DFT results

compound & space group & system & functional & remark & result & measured \\
\hline
Fe5Co4Pd & P4/mmm & - & DFT (PBEsol) & - & density 9.024 g/cm^3; average nearest-neighbor distance 2.439 Å; unit-cell edge length a 2.754 Å; lattice constant c 15.08 Å; avg. NN distance at the Pd site (8 neighbors) 2.646 Å & - \\
Nb2CN & Pmmm & Pmmm order & DFT (PBEsol) & - & ΔE vs. Pmm2 order 15.76 meV/atom & - \\
AgAuS & Fddd & +2.4% biaxial strain in the (001) plane & DFT (PBE) & - & calculated Eg^dir 0.944 eV & - \\
W2CrO9 & Cmmm & on the lattice of W2MoO9 & DFT (PBE) & doubtful & average nearest-neighbor distance 1.895 Å; avg. NN distance at the Cr site (6 neighbors) 1.880 Å & - \\
CrNiAs & P-62m & -1.2% biaxial strain in the (0001) plane & DFT (PBE) & doubtful & DOS near EF (about ±0.2 eV) 0.487 states/eV per atom; E(ε) − E(0) 2.550 meV/atom & - \\
Ga2YB3N6 & P3m1 & - & TPSS & - & calculated band gap 0.90 eV & - \\
Zn5Sn & R32 & - & PET-MAD-S 1.6 (machine-learned potential) & - & ΔHf 0.08 eV/atom & - \\
chalcopyrite MgSiN2 & I-42d & +1% uniaxial strain along [001] & DFT (PBE) & - & conduction-band effective mass 0.42 mₑ & - \\
Cu2TaNbO6 & R3 & - & RPBE & - & calculated Eg^dir 0.755 eV & - \\
NaInO2 & R-3m & +2% uniaxial strain along [11-20] & revPBE+D3(BJ) & - & conduction-band effective mass 0.29 mₑ & - \\
Fe5Pt3Ni2 & P4/mmm & - & DFT (PBE) & - & magnetization M 1.61 Bohr magnetons per atom & - \\
PdAuBi8 & C222 & -2.25% uniaxial strain along [010] & LAK & - & calculated band gap 0.00 eV & - \\
Hf3N4 & Fd-3m & - & PET-OMat-S+D3(BJ) (machine-learned potential) & - & average volume per atom 13.1 Å³ per atom & Hf3N4 (I-43d): volume 10.75 Å³/atom (diffraction) \\
TiVO4 & Pmn21 & +1.5% biaxial strain in the (001) plane & MACE-MPA-0 (machine-learned potential) & - & average volume per atom 10.7 Å³ per atom & - \\
Ga2AlAs3 & Imm2 & +1.6% uniaxial strain along [010] & DFT (PBE) & - & hole eff. mass (directional harmonic avg.) 0.100 mₑ; E(ε) − E(0) 1.869 meV/atom; stress along the uniaxial loading direction (positive for tension) 1.599 GPa & - \\
LaCuZr2O6 & P4/mmm & - & HSEsol & - & calculated band gap 2.39 eV & - \\